[GGA-PBEsol] FePS₃, neutral missing iron atom (v_Fe) in a sheet, 30-atom cell: workfunction = 5.17 eV
[DFT-LDA] MnPS₃ [#12], nanosheet, 2 layers (remark: not the ground state): workfunction = 5.39 eV [experiment: MnPS3 (layered MPS3 structure, C2/m): work function = 5.45 eV (few layers, 13 layers, (001) face, ARPES secondary electron cutoff)]
[GGA-PBEsol] (1 1 0)-oriented CrMo₂ surface [#139], 6.5 Å film (remark: doubtful): workfunction = 4.47 eV
[PBEsol+D3(BJ)] LaTe₃ [#63], nanosheet, 2 layers: workfunction = 5.07 eV [experiment: LaTe3 (Cmcm): work function = 4.7 eV (film, 20 nm, (010) face, Kelvin probe force microscopy immediately after exfoliation)]
[r2SCAN meta-GGA] CdI2-type FeBr₂, nanosheet, 3 layers: workfunction = 5.23 eV
[r2SCAN meta-GGA] (0 0 1)-oriented Ta₂TiN₃ surface [#139], 6.5 Å film (remark: doubtful): workfunction = 3.01 eV
[DFT-LDA] (0 0 1)-oriented Ag₂Mg surface [#71], 8.8 Å film: workfunction = 4.52 eV
[GGA-PBEsol] (1 0 0)-oriented MoAl surface [#65], 9.9 Å film: workfunction = 4.04 eV